DFT results

fluorite-type BaCl2, +0.5% uniaxial deformation along [001]; GW (G₀W₀@PBE); calculated band-gap energy: 7.78 eV
tetragonal La2CoO4 (I4/mmm, no. 139), uniaxially strained by +2% along [100], zero transverse strain; PBE (remark: doubtful); DOS spin polarization near EF: -70.48 %
Mo3InTe3 (P63/m, no. 176); r2SCAN (remark: without LO-TO splitting); maximum zone-center phonon frequency (no LO-TO splitting): 277 cm⁻¹
NiPS3 (C2/m, no. 12); rev-vdW-DF2; volume per atom: 18.1 Å^3/atom
Ba2ZrHfO6 (P4/mmm, no. 123); PBEsol (remark: doubtful); hole effective mass (harmonic mean over directions): 1.163 m_e
AlGa2N3 (Imm2, no. 44), (001)-plane biaxial strain: +0.5%; PBEsol; a: 3.170 Å; b lattice parameter: 9.506 Å; unit cell dimension c: 4.428 Å; theoretical density: 5.189 g/cm³; mean nearest-neighbour (NN) spacing: 1.912 Å; minimum first-shell distance around Ga: 1.949 Å
ordered Hf0.5Zr0.5Si (P21/m, no. 11), (001)-plane biaxial strain: +1%; PBE; maximum first-shell Zr–neighbour separation r_max: 2.910 Å; out-of-plane strain ε⊥ for the (001) orientation: -0.789 %
PbSnZnS3 (P3m1, no. 156); rev-vdW-DF2; ΔEf: -0.57 eV atom⁻¹
InGa3N3Sb (P3m1, no. 156), (0001)-plane biaxial strain: +1%; rev-vdW-DF2; out-of-plane strain ε⊥ for the (0001) orientation: -0.354 %
α-B (R-3m, no. 166); CHGNet 0.3.0 (machine-learned potential); volume per atom: 7.3 Å^3/atom [measured: volume 7.32 Å³/atom (diffraction)]
trigonal Se; GW (G₀W₀@LDA); calculated direct band gap: 1.806 eV [measured: smallest direct gap 1.95 eV (at an unstated temperature)]
γ-TiCu, uniaxially strained by +1.6% along [100], zero transverse strain; EAM (force field); elastic strain energy: 1.300 meV atom⁻¹; applied uniaxial stress (σ > 0 for tension): 1.726 GPa